Crystal & Space group & System & measured & Theory & Remark & Result \\
\hline
Zr2V3Mn & R-3m & - & - & r²SCAN+rVV10 & - & N(E) within ~0.2 eV of E$_{F}$ 1.062 states/eV per atom \\
AlHfNiZn & No. 216 & - & - & PBEsol & - & B$_{0}$ 146 GPa \\
AlNaS$_{2}$ & No. 15 & - & - & PBEsol & - & m$_{e}$* 0.27 m_0 \\
CdMg$_{2}$Te$_{4}$Zn & No. 38 & - & - & PBEsol & - & lowest zone-centre optic mode frequency (negative when imaginary) 28.71 cm⁻¹; average electronic part of the relative permittivity 7.101; Tr(κ$_{L}$)/3 at room temperature 5.063 W m⁻¹ K⁻¹; directionally averaged lattice thermal conductivity at room temperature without isotope scattering 5.172 W m⁻¹ K⁻¹; n$_{avg}$ (long-wavelength limit, mean over directions) 2.665 \\
O$_{4}$SnZr & No. 65 & pressure: 4 GPa & - & HSE06 & - & maximum distance from Zr to its first-shell neighbors 2.091 Å; (V − V$_{0}$)/V$_{0}$ -1.814 % \\
FeMn$_{2}$OsSi$_{8}$ & No. 139 & - & - & PET-OMat-S (machine-learned potential) & - & Debye temperature Θ$_{D}$ from the average sound velocity 559.3 K \\
PdScSn & No. 186 & - & - & WC & doubtful & N(E) within ~0.2 eV of E$_{F}$ 0.814 states/eV per atom \\
CdMg$_{2}$O$_{3}$ & No. 129 & - & - & PBEsol & without LO-TO splitting & maximum zone-center phonon frequency (no LO-TO splitting) 641 cm⁻¹ \\
Ti7MnGe4 & C2/m & +0.8% biaxial strain in the (001) plane & - & HSE06 & - & calculated energy gap 0.00 eV \\
AlPdRhZn & No. 216 & - & - & WC & - & calculated energy gap 0.00 eV \\
hexagonal NiBaO3 & P63mc & +2% biaxial strain in the (0001) plane & - & PBEsol & doubtful & average electronic part of the relative permittivity 6.156; n$_{avg}$ (long-wavelength limit, mean over directions) 2.481 \\
CdCl$_{3}$Rb & No. 194 & +1.5% isotropic strain within the (10$\bar{1}$0) plane & - & PET-OMat-S (machine-learned potential) & - & lowest zone-centre optic mode frequency (negative when imaginary) -30.13 cm⁻¹ \\
Al$_{4}$Ir$_{5}$Ta & No. 123 & - & - & LDA & doubtful: it includes the strain energy of another functional's geometry & E$_{form}$ -0.88 eV atom⁻¹ \\
CdO$_{2}$S$_{2}$Zn$_{3}$ & No. 5 & +3% (001) biaxial strain, out-of-plane dimension fixed & - & r2SCAN & doubtful & average electronic part of the relative permittivity 5.482; n$_{avg}$ (long-wavelength limit, mean over directions) 2.341 \\
zinc blende PbTe & No. 216 & - & PbTe (Fm-3m): volume = 33.73 Å³/atom (diffraction) & HSE06 & - & volume per atom 48.4 Å³ per atom \\
TiAgInSn & Pmmm & - & - & r2SCAN & - & electrical resistivity at 300 K 20.2 uOhm cm \\
F$_{6}$Fr$_{3}$Lu & No. 87 & - & - & BEEF-vdW & - & volume per atom 26.6 Å³ per atom \\
Cl$_{6}$Cu$_{3}$K$_{2}$Rb & No. 12 & - & - & PET-MAD-S 1.6 (machine-learned potential) & - & volume per atom 36.6 Å³ per atom \\
Pb4CdSTe4 & R-3m & -0.8% biaxial strain in the (0001) plane & - & HSE06 & without LO-TO splitting & maximum zone-center phonon frequency (no LO-TO splitting) 193 cm⁻¹ \\
As$_{2}$W & No. 12 & - & - & WC & - & N(E) within ~0.2 eV of E$_{F}$ 0.393 states/eV per atom \\
AlLaZn & No. 44 & +1% isotropic strain within the (001) plane & - & r2SCAN & - & lowest zone-centre optic mode frequency (negative when imaginary) 70.78 cm⁻¹ \\
BaIrO$_{6}$Pd & No. 149 & - & - & MS1 & - & volume per atom 15.3 Å³ per atom \\
In2TeS & Pmn21 & -1.2% uniaxial strain along [001] & - & PBEsol & - & maximum distance from In to its first-shell neighbors 2.861 Å; average lateral strain 0.736 % \\
Cd$_{4}$HgSSe$_{4}$ & No. 44 & - & - & PET-OMAD-S (machine-learned potential) & - & arithmetic mean of the Voigt and Reuss shear moduli 14.62 GPa; Hill Young's modulus E$_{H}$ 40.15 GPa; polycrystalline Poisson's ratio ν (Hill average) 0.373; longitudinal wave velocity of the polycrystalline aggregate 3.463 km/s; polycrystalline transverse sound velocity 1.559 km/s; Debye temperature Θ$_{D}$ from the average sound velocity 173.3 K \\